Calculated properties

intermetallic VPt5Ni6 (No. 71)
functional: HSE06
DOS within ~0.4 eV of EF: 0.750 states/eV per atom

intermetallic CrFe3Co4 (No. 42)
functional: r2SCAN
remark: doubtful
DOS within ~0.4 eV of EF: 0.869 states/eV per atom
DOS spin polarization near EF: -50.93 %
maximum local spin moment: 2.990 Bohr magnetons

niobium titanium carbide (Nb5TiC6) (No. 12), neutral niobium vacancy (site 3 of 3), 36 atoms per supercell
functional: r2SCAN+SOC
DOS within ~0.4 eV of EF: 0.286 states/eV per atom

Al1 B1 In1 P3(11-20) surface (No. 156), t_film = 7.4 Å
functional: rMS-RPBEl
electron affinity χ: 4.16 eV

MgI2 (magnesium diiodide) (No. 156), ultrathin sheet, 2-layer
functional: r2SCAN+D3(BJ)+SOC
electron affinity χ: 2.52 eV

Mg1 Se1 Te1 Zn1 (No. 160)
functional: r2SCAN
theoretical width of the largest electronic gap close to EF: 2.168 eV
theoretical highest occupied to lowest unoccupied eigenvalue gap: 2.168 eV

2H-molybdenum(IV) sulfide (No. 194), substitutional lithium on the molybdenum site, 1 out of 8
functional: PBEsol+SOC
theoretical highest occupied to lowest unoccupied eigenvalue gap: 0.000 eV

fergusonite LaNbO4 (C2/c), Ir substituting for Nb, 1 in 4
functional: TASK
remark: doubtful
theoretical width of the largest electronic gap close to EF: 1.221 eV
measured: undoped LaNbO4 (monoclinic fergusonite, C2/c): band gap 4.35 eV (powder, UV-vis diffuse reflectance)

Pd6Cu2Ge (P-62m)
functional: r2SCAN
DOS within ~0.4 eV of EF: 0.524 states/eV per atom

wolframite-type gallium orthotantalate(001) surface (No. 13), t_film = 12.4 Å
functional: optB86b-vdW
remark: doubtful: it includes the strain energy of another functional's geometry
surface formation energy: 1.70 J m-2

intermetallic MgHfZrZn(110) surface (No. 99), t_film = 10.9 Å
functional: HISS+SOC
remark: doubtful: it includes the strain energy of another functional's geometry
surface formation energy: 1.59 J m-2

MoVS3Te (P-6m2), neutral S-on-Te antisite, 36-atom cell
functional: HSE06+D3(BJ)
DOS within ~0.4 eV of EF: 0.133 states/eV per atom
DOS spin polarization near EF: 31.63 %
net spin magnetization integrated over the cell: 6.462 Bohr magnetons
maximum local spin moment: 1.204 Bohr magnetons

barium tin antimonide (Ba2Sn2Sb3) (No. 2), neutral tin antisite on the antimony site (site 2 of 3), 28 atoms per supercell
functional: PBEsol
DOS within ~0.4 eV of EF: 0.342 states/eV per atom

tungsten tin sulfide (WSnS4) (No. 8)
functional: LDA
DOS within ~0.2 eV of EF: 0.360 states/eV per atom

intermetallic Rh3Pt(0001) surface (No. 194), t_film = 8.8 Å
functional: r2SCAN
DOS within ~0.2 eV of EF: 2.037 states/eV per atom

GdVO4 (gadolinium orthovanadate) (No. 141), (100)-oriented surface, t_film = 10.8 Å
functional: r2SCAN
IP: 7.51 eV

TlSe-type InGaTe2 (I4/mcm), (100) surface, 4.1 Å film
functional: r2SCAN+rVV10
electron affinity χ: 4.43 eV

ruthenium lead boride (Ru8PbB9) (No. 160), near pair
functional: r2SCAN
DOS within ~0.4 eV of EF: 0.291 states/eV per atom

Ti8In (I4/mmm), (001) surface, 7.8 Å film
functional: PBEsol
theoretical bandgap: 0.00 eV

Pd3AuSn2Sb6 (R-3), (0001) surface, 11.3 Å film
functional: PBEsol
surface formation energy: 0.70 J m-2

RbPbSbCl6 (P312), neutral H interstitial, 27-atom cell
functional: r2SCAN
maximum displacement of a host atom from its unrelaxed position: 1.617 Å

vanadium iron silicide (V2Fe3Si) (No. 194), (10-10)-oriented surface, t_film = 12.0 Å
functional: r2SCAN
remark: doubtful
net magnetic moment μ: 0.87 μB/atom

CoCuSnBi (P3m1)
functional: SevenNet-l3i5 (machine-learned potential)
formation energy per atom: 0.06 eV per atom

intermetallic RuCoNi2Al4 (No. 123), substitutional indium on the ruthenium site, 1 out of 4
functional: OFR2
DOS within ~0.4 eV of EF: 0.434 states/eV per atom
DOS spin polarization near EF: -4.80 %
net spin magnetization integrated over the cell: 3.425 Bohr magnetons
maximum local spin moment: 0.838 Bohr magnetons